Simulation summary

Within PBE, WTiN₂ [P3m1, trigonal] (fixed WMoN₂ cell) is found to have a calculated band-gap energy of 0.00 eV.

Within SevenNet-0 (machine-learned potential), alpha-titanium ((0001) plane strained biaxially by -1.6%) is found to have an E_strain of 1.887 meV per atom and a direction-averaged in-plane stress σip (positive for tension) of -1.015 GPa.

SrTiO3 [P4mm] was studied in HSE06, where its calculated minimum direct energy gap equals 3.703 eV. In the lab, SrTiO3 (cubic perovskite, Pm-3m) shows a smallest direct gap of 3.75 eV.

GaFeO₃ [R3̄, rhombohedral] was studied in WC, where its net magnetization equals 0.00 μB per atom. In experiments on GaFeO3 (orthorhombic Pc2_1n, Pna21), the saturation moment per atom is 0.09 μB (ceramic, 5 K, vibrating sample magnetometry).

HfPd2 [I4/mmm] (+2.4% biaxial strain in the (001) plane) was studied in WC (remark: without LO-TO splitting), where its ω_max(Γ) equals 191 cm⁻¹.

Within SevenNet-l3i5 (machine-learned potential), In₄Ga₄P₅As₃ [Cm, monoclinic] is found to have a θD from the mean sound velocity of 309.3 K.

Within PET-MAD-S 1.6 (machine-learned potential), SnGe₂N₄ [R3m, rhombohedral] is found to have a lowest zone-centre optic mode frequency (negative when imaginary) of 129.9 cm⁻¹.

Fe2PtNi [P4/mmm] was studied in r2SCAN, where its net magnetization equals 1.80 μB per atom.

Within r²SCAN+rVV10, In₂SbBi [P4mm, tetragonal] is found to have a near-Fermi-level density of states (DOS, window half-width ≈ 0.2 eV) of 0.197 states/eV per atom and a mean Fermi velocity ⟨vF⟩ of 6.122 10⁵ m/s.

ordered Sn₀.₂Si₀.₃Ge₀.₅ [R3m, rhombohedral] (-4.5% strain applied along the [11̄00] axis) was studied in r2SCAN, where its near-Fermi-level density of states (DOS, window half-width ≈ 0.2 eV) equals 0.071 states/eV per atom.

Li₂NbOsO₆ [R3, rhombohedral] ((0001) plane strained biaxially by -2.4%) was studied in PBE, where its net magnetization equals 0.24 μB per atom.

alpha-cristobalite silicon(IV) oxide (P = 5 GPa) was studied in PBEsol (remark: doubtful), where its dilatation ΔV/V equals -19.34 %.

Li₂AuGe [F4̄3m, cubic] was studied in RPBE, where its near-Fermi-level density of states (DOS, window half-width ≈ 0.2 eV) equals 0.255 states/eV per atom and its mean Fermi velocity ⟨vF⟩ equals 9.781 10⁵ m/s.

CrNbS₄ [Cmmm, orthorhombic] was studied in PBEsol, where its calculated band-gap energy equals 0.00 eV.

GeSi9 [Cm] was studied in PBEsol, where its directionally averaged hole effective mass (harmonic mean) equals 0.207 m0.

Within PBE, ordered Sn₀.₅Ge₀.₅Pb₆ [R3m, rhombohedral] is found to have a near-Fermi-level density of states (DOS, window half-width ≈ 0.4 eV) of 0.298 states/eV per atom.

mercury(II) sulfide (HgS) [P6₃mc, hexagonal] ((0001) plane strained biaxially by +2.25%) was studied in PBEsol, where its V/N equals 26.2 Å³ per atom. Measurements on unstrained HgS (F-43m) find a volume of 25.05 Å³/atom (diffraction).

Within LDA, Cs3Bi [Fm-3m] is found to have a formation energy per atom of -0.46 eV per atom.

AgVTiO4 [Cmcm] was studied in PBE+U, where its cell parameter a equals 5.684 angstrom, its cell length b equals 9.544 angstrom and its unit-cell parameter c equals 6.315 angstrom.

InGaAl₄N₆ [P3m1, trigonal] ((0001) plane strained biaxially by +1.5%) was studied in PBEsol, where its calculated minimum direct energy gap equals 1.503 eV.

3C-aluminium nitride ((111) plane strained biaxially by +2%) was studied in PBE, where its V/N equals 11.1 Å³ per atom. Measurements on unstrained AlN (P63mc) find a volume of 10.43 Å³/atom (diffraction).

ordered Ge₀.₅Si₀.₅O₂ [Cmmm, orthorhombic] was studied in GW (G₀W₀@PBEsol), where its calculated band-gap energy equals 5.57 eV.

Sr3MgPtO6 [R-3c] (+1.6% uniaxial strain along [1-100], other dimensions held) was studied in LDA, where its E_strain equals 1.941 meV per atom and its axial stress under uniaxial loading (tensile positive) equals 3.345 GPa.

Within SevenNet-l3i5 (machine-learned potential), MoHfCN [P4/mmm, tetragonal] (remark: without LO-TO splitting) is found to have an ω_max(Γ) of 493 cm⁻¹.

Within PET-OMat-S (machine-learned potential), Fe₇Si₄ [P6̄m2, hexagonal] is found to have a bulk modulus B0 of 173 GPa.

ordered Nb₀.₅Ta₀.₅P [P6̄m2, hexagonal] was studied in PET-OMAD-S (machine-learned potential), where its V/N equals 15.5 Å³ per atom.

LiAuSe [P63/mmc] was studied in r²SCAN+SOC, where its V/N equals 20.2 Å³ per atom.

Within PET-MAD-S 1.6 (machine-learned potential), LaPd3Se4 [Pm-3n] is found to have a VRH shear modulus G of 28.90 GPa, a Hill-averaged Young's modulus of 78.86 GPa, an elastic modulus C11 of 143.3 GPa, an elastic modulus C12 of 73.60 GPa, an elastic modulus C44 of 25.51 GPa and a νH of 0.364.

Within PET-OMat-S (machine-learned potential), CdMnTe₂ [Cm, monoclinic] is found to have a formation energy per atom of -0.28 eV per atom.

Within PBE, lonsdaleite elemental silicon (+1.2% strain applied along the [11̄00] axis) is found to have a V/N of 20.7 Å³ per atom. In experiments on unstrained Si (Fd-3m), the volume is 20.02 Å³/atom (diffraction).

ordered GeS₀.₁₂₅Se₀.₈₇₅ [Cm, monoclinic] was studied in rev-vdW-DF2, where its directionally averaged hole effective mass (harmonic mean) equals 0.405 m0.

Within PET-OMat-S (machine-learned potential), ordered MgS₀.₅Se₀.₅ [P3m1, trigonal] is found to have a V/N of 25.0 Å³ per atom.